Simulation summary

r2SCAN gives LiNbO3-type MgTiO3 (R3c) (-1% uniaxial strain along [0001]) (remark: without LO-TO splitting) a highest optical phonon frequency at Γ of 795 cm^-1. When unstrained MgTiO3 (R-3) is measured, the highest zone-centre phonon is 714 cm⁻¹ (powder, 293 K, Raman spectroscopy).
PBEsol predicts that the cobalt platinum silicide CoPtSi4 (R-3m) (remark: without LO-TO splitting) has a highest optical phonon frequency at Γ of 378 cm^-1.
r2SCAN predicts that the V-Ir compound V5Ir (Cmmm) (remark: without LO-TO splitting) has a highest optical phonon frequency at Γ of 337 cm^-1.
r2SCAN gives kesterite-type SnZnCu2S4 (uniaxial strain ∥ [001]: -1.5%) (remark: without LO-TO splitting) a highest optical phonon frequency at Γ of 345 cm^-1. Experimentally, unstrained SnZnCu2S4 (I-4) has a highest zone-centre phonon of 352 cm⁻¹ (single crystal, polarised Raman scattering).
PBEsol gives the cesium yttrium indium bromide CsYIn2Br6 (R3) (in the unit cell of CsLaIn2Br6) (remark: without LO-TO splitting) a highest optical phonon frequency at Γ of 175 cm^-1.
r2SCAN predicts that ZrSi2C3 (Imm2) (remark: without LO-TO splitting) has a highest optical phonon frequency at Γ of 798 cm^-1.
r2SCAN predicts that Hg2MgTeSSe (P2_1) (remark: without LO-TO splitting) has a highest optical phonon frequency at Γ of 332 cm^-1.
r2SCAN+D3(BJ)-ATM gives the strontium calcium oxide SrCaO4 (C2) (remark: without LO-TO splitting) a highest optical phonon frequency at Γ of 891 cm^-1.
r2SCAN predicts that BiIn4Cu2SbTe4 (C222) (remark: without LO-TO splitting) has a highest optical phonon frequency at Γ of 177 cm^-1.
GFN1-xTB (tight binding) predicts that the gallium aluminum phosphide Ga4AlP5 (Imm2) (remark: without LO-TO splitting) has a highest optical phonon frequency at Γ of 384 cm^-1.
PET-OMat-S (machine-learned potential) gives the lithium aluminum sulfide LiAlS2 (I-42d) (remark: without LO-TO splitting) a highest optical phonon frequency at Γ of 426 cm^-1.
r2SCAN predicts that ZnCuAgSiSe4 (I-4) (biaxial ε∥ = +1%, (100) plane) (remark: without LO-TO splitting) has a highest optical phonon frequency at Γ of 398 cm^-1.
AM05 predicts that LaSc2Zn (P4/mmm) (remark: without LO-TO splitting) has a highest optical phonon frequency at Γ of 186 cm^-1.
SevenNet-l3i5 (machine-learned potential) gives AsGa2Al2N5 (R3m) (on the lattice of InGa2Al2N5) (remark: without LO-TO splitting) a highest optical phonon frequency at Γ of 737 cm^-1.
HSE06 gives the lanthanum platinum telluride La2PtTe (R-3m) (remark: without LO-TO splitting) a highest optical phonon frequency at Γ of 143 cm^-1.
SevenNet-l3i5+D3(BJ) (machine-learned potential) predicts that the strontium lanthanum ruthenium oxide Sr2LaRuO6 (P-1) (remark: not the ground state; without LO-TO splitting) has a highest optical phonon frequency at Γ of 692 cm^-1.
LDA predicts that the K-Mg-Bi compound KMgBi (P4/nmm) (remark: without LO-TO splitting) has a highest optical phonon frequency at Γ of 255 cm^-1.
LDA gives the lanthanum gallium indium oxide LaGaIn2O6 (R-3) (remark: without LO-TO splitting) a highest optical phonon frequency at Γ of 598 cm^-1.
LDA gives Pt2AuIn (P4/mmm) (remark: without LO-TO splitting) a highest optical phonon frequency at Γ of 191 cm^-1.
PBEsol gives SrTiO3 (P21/m) (-1.5% uniaxial strain along [001]) (remark: without LO-TO splitting) a highest optical phonon frequency at Γ of 832 cm^-1. As measured, unstrained SrTiO3 (cubic perovskite, Pm-3m) has a highest zone-centre phonon of 544 cm⁻¹ (single crystal, 300 K, infrared ellipsometry).
PET-MAD-S 1.6 (machine-learned potential) predicts that the Sc-Pt-In compound ScPt2In (P4/mmm) (remark: without LO-TO splitting) has a highest optical phonon frequency at Γ of 278 cm^-1.
HSE06 predicts that AlCu2BSe4 (I-4) (uniaxial strain ∥ [001]: +1.5%) (remark: without LO-TO splitting) has a highest optical phonon frequency at Γ of 565 cm^-1.
PBEsol gives Sc2Y2CSb2 (I4/mmm) (remark: without LO-TO splitting) a highest optical phonon frequency at Γ of 505 cm^-1.
PBEsol gives the Sc-Zn-Ag compound ScZnAg2 (P4mm) (remark: without LO-TO splitting) a highest optical phonon frequency at Γ of 203 cm^-1.